{"compound": "TaVGa2", "space_group": "Amm2", "system": "+1.6% biaxial strain in the (001) plane, other dimensions held", "method": "DFT (PBEsol)", "mean density of states in a window of roughly ±0.2 eV centred on EF [states/eV per atom]": 0.384, "avg. Fermi velocity vF [10⁵ m/s]": 3.321, "ΔE vs. the undeformed cell [meV per atom]": 8.906, "direction-averaged in-plane stress σip (positive for tension) [GPa]": 5.702}
{"compound": "Au2CuSn", "space_group": "P4/mmm", "method": "DFT-LDA", "mean density of states in a window of roughly ±0.2 eV centred on EF [states/eV per atom]": 0.305, "avg. Fermi velocity vF [10⁵ m/s]": 10.32}
{"compound": "La3CSb", "space_group": "Pm-3m", "method": "r2SCAN+D3(BJ)", "mean density of states in a window of roughly ±0.2 eV centred on EF [states/eV per atom]": 0.701}
{"compound": "SrPtSb-type BaPtAs", "method": "rSCAN", "mean density of states in a window of roughly ±0.2 eV centred on EF [states/eV per atom]": 0.626, "avg. Fermi velocity vF [10⁵ m/s]": 4.646}
{"compound": "Zr4CN", "space_group": "I-4m2", "method": "OFR2", "mean density of states in a window of roughly ±0.2 eV centred on EF [states/eV per atom]": 0.494}
{"compound": "Ti3WRu4", "space_group": "P4/mmm", "method": "AM05", "mean density of states in a window of roughly ±0.2 eV centred on EF [states/eV per atom]": 0.584}
{"compound": "1T-hafnium ditelluride", "space_group": "P-3m1", "method": "r2SCAN+D3(BJ)", "mean density of states in a window of roughly ±0.2 eV centred on EF [states/eV per atom]": 0.160, "avg. Fermi velocity vF [10⁵ m/s]": 3.638}
{"compound": "La2Rh3Ge", "space_group": "R-3m", "method": "HSE06 hybrid DFT", "mean density of states in a window of roughly ±0.2 eV centred on EF [states/eV per atom]": 0.414}
{"compound": "LaGa3", "space_group": "Pmmn", "method": "HSE06 hybrid DFT", "mean density of states in a window of roughly ±0.2 eV centred on EF [states/eV per atom]": 0.198}
{"compound": "Ti2ZrMo2", "space_group": "R-3m", "method": "r2SCAN meta-GGA", "mean density of states in a window of roughly ±0.2 eV centred on EF [states/eV per atom]": 1.148, "Drude plasma energy ħω_p averaged over directions [eV]": 3.885, "basal-plane Drude plasma energy ħω_p [eV]": 3.427, "intraband plasma energy for polarisation parallel to the c axis [eV]": 4.669, "(ρλ)_avg over directions [10⁻¹⁶ Ω m²]": 10.25, "bulk resistivity × MFP, basal plane [10⁻¹⁶ Ω m²]": 11.97}
{"compound": "In4N3As", "space_group": "Pmm2", "method": "HSE06 hybrid DFT", "mean density of states in a window of roughly ±0.2 eV centred on EF [states/eV per atom]": 0.074}
{"compound": "Hf2TiSe4Te2", "space_group": "P3m1", "system": "+2.25% shear strain between [11-20] and [0001]", "method": "rVV10", "mean density of states in a window of roughly ±0.2 eV centred on EF [states/eV per atom]": 0.282, "ΔE vs. the undeformed cell [meV per atom]": 0.466, "stress in shear [GPa]": 0.253}
{"compound": "WNbSiGe", "space_group": "Pmm2", "method": "vdW-DF-cx", "mean density of states in a window of roughly ±0.2 eV centred on EF [states/eV per atom]": 0.555}
{"compound": "YPt4In", "space_group": "F-43m", "method": "HSE06 hybrid DFT", "mean density of states in a window of roughly ±0.2 eV centred on EF [states/eV per atom]": 0.469, "Hill shear modulus [GPa]": 62.21, "E_VRH [GPa]": 167.2, "elastic constant C11 [GPa]": 234.0, "elastic constant C12 [GPa]": 150.9, "elastic constant C44 [GPa]": 81.54}
{"compound": "Ca4Au2SbP", "space_group": "P2/m", "system": "on the lattice of Ca4Au2AsP", "method": "HISS", "mean density of states in a window of roughly ±0.2 eV centred on EF [states/eV per atom]": 0.110}
{"compound": "dinickel boride (Ni2B)", "space_group": "I4/mcm", "system": "+2% biaxial strain in the (001) plane, other dimensions held", "method": "HSE06 hybrid DFT", "mean density of states in a window of roughly ±0.2 eV centred on EF [states/eV per atom]": 0.399, "ΔE vs. the undeformed cell [meV per atom]": 13.45, "direction-averaged in-plane stress σip (positive for tension) [GPa]": 11.87}
{"compound": "YRhAuCu", "space_group": "Pmmm", "system": "on the lattice of YRhAuAg", "method": "rev-vdW-DF2", "mean density of states in a window of roughly ±0.2 eV centred on EF [states/eV per atom]": 0.152, "avg. Fermi velocity vF [10⁵ m/s]": 6.787}
{"compound": "CuAl", "space_group": "Pm", "method": "DFT-LDA", "mean density of states in a window of roughly ±0.2 eV centred on EF [states/eV per atom]": 0.275}
{"compound": "BaScNi2Si2", "space_group": "P4mm", "method": "rev-vdW-DF2", "mean density of states in a window of roughly ±0.2 eV centred on EF [states/eV per atom]": 0.785}
{"compound": "Zn2Si", "space_group": "Fm-3m", "system": "+2% biaxial strain in the (001) plane", "method": "HSE12s", "mean density of states in a window of roughly ±0.2 eV centred on EF [states/eV per atom]": 0.169, "avg. Fermi velocity vF [10⁵ m/s]": 9.995, "ΔE vs. the undeformed cell [meV per atom]": 4.785, "direction-averaged in-plane stress σip (positive for tension) [GPa]": 1.929}
{"compound": "BaInSiF", "space_group": "P4/nmm", "method": "r2SCAN+D3(BJ)-ATM+SOC", "mean density of states in a window of roughly ±0.2 eV centred on EF [states/eV per atom]": 0.114}
{"compound": "Nb3Zn2", "space_group": "I4/mmm", "method": "r2SCAN+SOC", "mean density of states in a window of roughly ±0.2 eV centred on EF [states/eV per atom]": 0.733}
{"compound": "RuCuP", "space_group": "F-43m", "system": "on the lattice of RuPdP", "method": "optB88-vdW", "mean density of states in a window of roughly ±0.2 eV centred on EF [states/eV per atom]": 0.571, "avg. Fermi velocity vF [10⁵ m/s]": 5.603}
{"compound": "Mo3Ru", "space_group": "P4/mmm", "method": "LDA (VWN)", "mean density of states in a window of roughly ±0.2 eV centred on EF [states/eV per atom]": 1.193, "avg. Fermi velocity vF [10⁵ m/s]": 3.442}
{"compound": "D019 Fe3Sn", "space_group": "P63/mmc", "system": "+1.2% biaxial strain in the (0001) plane", "method": "r2SCAN meta-GGA", "mean density of states in a window of roughly ±0.2 eV centred on EF [states/eV per atom]": 0.551, "spin polarisation near the Fermi level [%]": -34.32, "maximum site-projected spin moment [Bohr magnetons]": 2.813, "ΔE vs. the undeformed cell [meV per atom]": 2.860, "direction-averaged in-plane stress σip (positive for tension) [GPa]": 2.463, "experiment": "unstrained Fe3Sn (P63/mmc): ordered moment 2.27 μB (single crystal, for Fe, 2 K, SQUID saturation magnetisation per Fe)"}
{"compound": "Ru2W3CN4", "space_group": "P3m1", "system": "on the lattice of Ti2W3CN4", "method": "WC", "mean density of states in a window of roughly ±0.2 eV centred on EF [states/eV per atom]": 0.483}
{"compound": "Y2ZnC", "space_group": "P63/mmc", "method": "r2SCAN meta-GGA", "mean density of states in a window of roughly ±0.2 eV centred on EF [states/eV per atom]": 0.930}
{"compound": "IrCoGeSi", "space_group": "Pmn21", "system": "on the lattice of IrPdGeSi", "method": "BEEF-vdW", "mean density of states in a window of roughly ±0.2 eV centred on EF [states/eV per atom]": 0.808}
{"compound": "Zn2SeTe", "space_group": "P4/mmm", "method": "vdW-DF2", "mean density of states in a window of roughly ±0.2 eV centred on EF [states/eV per atom]": 0.533, "avg. Fermi velocity vF [10⁵ m/s]": 4.090, "Hill shear modulus [GPa]": 24.06, "E_VRH [GPa]": 62.44, "elastic constant C11 [GPa]": 80.70, "elastic constant C12 [GPa]": 36.63}
{"compound": "Mg4NiRh", "space_group": "Cmmm", "system": "-3% biaxial strain in the (010) plane", "method": "DFT-LDA", "mean density of states in a window of roughly ±0.2 eV centred on EF [states/eV per atom]": 0.379, "ΔE vs. the undeformed cell [meV per atom]": 12.47, "direction-averaged in-plane stress σip (positive for tension) [GPa]": -4.316}
{"compound": "La3O2S", "space_group": "P-3m1", "system": "on the lattice of La3N2S", "method": "DFT (PBEsol)", "mean density of states in a window of roughly ±0.2 eV centred on EF [states/eV per atom]": 0.466, "Drude plasma energy ħω_p averaged over directions [eV]": 4.146, "basal-plane Drude plasma energy ħω_p [eV]": 3.867, "intraband plasma energy for polarisation parallel to the c axis [eV]": 4.654, "(ρλ)_avg over directions [10⁻¹⁶ Ω m²]": 17.03, "bulk resistivity × MFP, basal plane [10⁻¹⁶ Ω m²]": 18.42}
{"compound": "SrAu4P2", "space_group": "R-3m", "method": "MS0", "mean density of states in a window of roughly ±0.2 eV centred on EF [states/eV per atom]": 0.228}